{"formula": "InAl4As3Bi2", "sg": "#44", "case": "lattice parameters set to InAl4As3Sb2 values", "xc": "HSE06 hybrid DFT", "computed band gap [eV]": 0.95}
{"formula": "La2AsTe", "sg": "C2/m", "xc": "HSE06 hybrid DFT", "density of states within about 0.4 eV of the Fermi level [states/eV per atom]": 0.341}
{"formula": "Na2Be2AsP", "sg": "#74", "xc": "AM05", "remark": "doubtful: it includes the strain energy of another functional's geometry", "energy of mixing from NaBeP and NaBeAs in the P4/nmm structure [meV/atom]": 1.123}
{"formula": "MgScRh4", "sg": "#216", "case": "lattice parameters set to MgLaRh4 values", "xc": "r2SCAN+rVV10", "computed band gap [eV]": 0.00}
{"formula": "TiSiO4", "sg": "P2/c", "xc": "DFT (PBEsol)", "electron effective mass [electron masses]": 1.53}
{"formula": "Ru3Rh", "sg": "P63/mmc", "xc": "r2SCAN meta-GGA", "resistivity from phonons at 300 K (in the basal plane) [μΩ cm]": 9.815, "resistivity from phonons at 300 K (along c) [μΩ cm]": 7.799, "electron-phonon coupling constant λ": 0.464, "electrons' mean free path at 300 K [nm]": 6.825}
{"formula": "CV2", "sg": "#164", "case": "+2.4% [11-20] uniaxial strain", "xc": "r2SCAN meta-GGA", "mean transverse strain [%]": -1.024}
{"formula": "ScNbAs", "sg": "#129", "xc": "PET-OMAD-S (machine-learned potential)", "remark": "without LO-TO splitting", "highest zone-center phonon [cm⁻¹]": 264}
{"formula": "CoN", "sg": "F-43m", "xc": "PET-OMat-S (machine-learned potential)", "remark": "without LO-TO splitting", "highest zone-center phonon [cm⁻¹]": 575}
{"formula": "Bi2VSbO8", "sg": "I-4", "xc": "r2SCAN meta-GGA", "mean electronic relative permittivity": 5.899, "long-wavelength refractive index (mean over directions)": 2.429, "birefringence (extraordinary less ordinary index)": -0.100}
{"formula": "BaSrZnGe", "sg": "#38", "case": "lattice parameters set to BaSrSnGe values", "xc": "DFT (PBEsol)", "density of states within about 0.2 eV of the Fermi level [states/eV per atom]": 0.810, "mean Fermi velocity [10⁵ m/s]": 2.069, "Drude plasma energy (mean over directions) [eV]": 1.801, "resistivity times mean free path, ρλ (mean over directions) [10⁻¹⁶ Ω m²]": 37.64}
{"formula": "Zn3Se2Te", "sg": "#44", "xc": "HSE06 hybrid DFT", "remark": "without LO-TO splitting", "highest zone-center phonon [cm⁻¹]": 213}
{"formula": "Cs2Na2OIBr", "sg": "#107", "xc": "r2SCAN meta-GGA", "lowest optical phonon at the zone centre (negative if imaginary) [cm⁻¹]": 32.66, "mean electronic relative permittivity": 3.031, "long-wavelength refractive index (mean over directions)": 1.741, "birefringence (extraordinary less ordinary index)": 0.089}
{"formula": "Co7Al2", "sg": "#164", "xc": "OFR2", "computed band gap [eV]": 0.00}
{"formula": "Pb3MgSnS5", "sg": "R3m", "xc": "HSE06 hybrid DFT", "volume [Å³ per atom]": 24.3}
{"formula": "HgMg5S3Se3", "sg": "P3m1", "xc": "DFT (PBEsol)", "volume [Å³ per atom]": 24.8}
{"formula": "Co2CuAl3", "sg": "#65", "xc": "PET-OMat-S (machine-learned potential)", "volume [Å³ per atom]": 12.1}
{"formula": "LaHBrI", "sg": "#160", "case": "at 1 gigapascals", "xc": "SevenNet-l3i5+D3(BJ) (machine-learned potential)", "lowest optical phonon at the zone centre (negative if imaginary) [cm⁻¹]": 72.26}
{"formula": "TiCu2Al", "sg": "Fm-3m", "case": "+3% uniaxial strain along [110]", "experiment": "unstrained TiCu2Al (Fm-3m): volume = 13.66 Å³/atom (diffraction)", "xc": "r2SCAN meta-GGA", "volume [Å³ per atom]": 13.5}
{"formula": "W3Rh", "sg": "Fm-3m", "xc": "r2SCAN meta-GGA", "remark": "without LO-TO splitting", "highest zone-center phonon [cm⁻¹]": 179}
{"formula": "SbSO", "sg": "I4/mmm", "case": "+1% uniaxial strain along [110]", "xc": "PET-MAD-S 1.6 (machine-learned potential)", "volume [Å³ per atom]": 17.6}
{"formula": "Ba2SSe", "sg": "#160", "case": "lattice parameters set to Sr2SSe values", "xc": "r2SCAN meta-GGA", "mean distance to the nearest neighbour [Å]": 3.065, "mean distance from the Ba site to its 6 nearest neighbours [Å]": 3.092}
{"formula": "PbAs2S4", "sg": "#166", "xc": "HLE17", "electron effective mass [electron masses]": 0.27}
{"formula": "AuInS4", "sg": "#12", "xc": "DFT (PBEsol)", "remark": "without LO-TO splitting", "highest zone-center phonon [cm⁻¹]": 336}
{"formula": "Cd3Zn3S2Te4", "sg": "#156", "xc": "HSE06 hybrid DFT", "computed smallest direct gap [eV]": 0.913}
{"formula": "Rb2Zn2OSe2", "sg": "#12", "case": "-2% [100] uniaxial strain", "xc": "DFT (PBEsol)", "computed band gap [eV]": 1.96}
{"formula": "SrBi2O4", "sg": "#166", "case": "ε = +4.5% along [11-20], all other strain components zero", "xc": "HSE06+D3(BJ)", "computed band gap [eV]": 3.17}
{"formula": "Ti4PtPd", "sg": "P4/mmm", "xc": "DFT (PBEsol)", "volume [Å³ per atom]": 15.5}
{"formula": "TaZrV2N4", "sg": "#25", "xc": "DFT (PBEsol)", "volume [Å³ per atom]": 9.9}
{"formula": "Zr3NiAgCuAl3", "sg": "#174", "xc": "sX-LDA", "computed band gap [eV]": 0.00}
{"formula": "Ba2SrSeO6", "sg": "Fm-3m", "xc": "r2SCAN+D3(BJ)-ATM", "static dielectric constant": 16.3}
{"formula": "zinc diarsenide (ZnAs2)", "sg": "#164", "xc": "LDA+SOC", "density of states within about 0.2 eV of the Fermi level [states/eV per atom]": 0.353, "mean Fermi velocity [10⁵ m/s]": 9.005}